* Fe5Ge2Si (Pbam): PBE ΔHf -0.12 eV per atom
* Hf3SiO8 (Cmmm): PBE (remark: doubtful: it includes the strain energy of another functional's geometry) ΔHf -3.10 eV per atom
* PdCo3Na2O6 (C2/m): PBE+U ΔHf -1.30 eV per atom
* Ti2TaHf3N6 (C2/m): r2SCAN ΔHf -1.81 eV per atom
* Cu2NI (C2): PBEsol (remark: doubtful) ΔHf 0.28 eV per atom
* cadmium telluride (P6_3/mmc): MS2 (remark: doubtful: it includes the strain energy of another functional's geometry) ΔHf -0.23 eV per atom [experiment: CdTe (F-43m): formation enthalpy = -100 kJ/mol (metal solution calorimetry)]
* ReBaO3 (P6_3/mmc): PBEsol ΔHf -2.01 eV per atom
* TaWVC3 (P3m1): PET-OMAD-S (machine-learned potential) ΔHf -0.33 eV per atom
* ordered Ba0.5Ca0.5TiO3 (P4mm): MACE-MPA-0 (machine-learned potential) ΔHf -3.23 eV per atom
* ordered Sn0.5Ge0.5Te (Pmn2_1): LDA (remark: doubtful: it includes the strain energy of another functional's geometry) ΔHf -0.11 eV per atom
* ordered Al0.5Ga0.5As (Cm): LDA ΔHf -0.41 eV per atom
* ordered Sc0.5In0.5N (C2/m): PBE (remark: doubtful: it includes the strain energy of another functional's geometry) ΔHf -0.73 eV per atom
* GeSi5C5Sn (Cm): PW91 (remark: doubtful: it includes the strain energy of another functional's geometry) ΔHf 0.25 eV per atom
* lanthanum nickel borocarbide (I4/mmm): PBE ΔHf -0.44 eV per atom
* Ga2CaSi2O8 (P-3c1): revPBE+D3(BJ) (remark: doubtful: it includes the strain energy of another functional's geometry) ΔHf -2.50 eV per atom
* ZrSeTe, sheet: PW91 ΔHf -1.03 eV per atom
* Pb7GeO8 (Cm): r2SCAN (remark: doubtful: it includes the strain energy of another functional's geometry) ΔHf -1.21 eV per atom
* LN-type zinc metatitanate: LDA (remark: doubtful: it includes the strain energy of another functional's geometry) ΔHf -2.69 eV per atom [experiment: ZnTiO3 (R-3): formation enthalpy = -309.1 kcal/mol (298 K)]
* NbFe6Sn6 (P6/mmm): PBEsol ΔHf -0.04 eV per atom
* silicon carbide (P6_3/mmc): WC ΔHf 0.47 eV per atom [experiment: SiC (cubic, beta, F-43m): formation enthalpy = -65.3 kJ/mol (298.15 K)]
* SnBi2Te4 (I-4m2): PBE ΔHf -0.14 eV per atom [experiment: SnBi2Te4 (R-3m): formation enthalpy = -170.5 kJ/mol (298 K, EMF)]
* FePd (P-6m2): SevenNet-0 (machine-learned potential) ΔHf -0.06 eV per atom
* Rh2Ni (I4/mmm): MACE-MPA-0 (machine-learned potential) ΔHf 0.04 eV per atom
* SnPb (R-3m): PW91 (remark: doubtful: it includes the strain energy of another functional's geometry) ΔHf 0.05 eV per atom
* HfSi2C3 (P3m1): PBE ΔHf 0.16 eV per atom
* CoNa4O3 (Cc): PBE+U ΔHf -1.49 eV per atom
* SnZnO2 (P21/m): LDA ΔHf -1.47 eV per atom
* Ga3CoHo8 (P6_3mc): PBE ΔHf -0.41 eV per atom
* ZrHfAs3Se (P4mm): r2SCAN (remark: doubtful: it includes the strain energy of another functional's geometry) ΔHf -1.01 eV per atom
* Au2YP2 (I4/mmm): PBE ΔHf -0.43 eV per atom
* ordered Zn3P1.5As0.5 (R-3m): PBEsol ΔHf 0.03 eV per atom
* ordered Cd0.625Zn0.375Te (Cm): PET-OMAD-S (machine-learned potential) ΔHf -0.38 eV per atom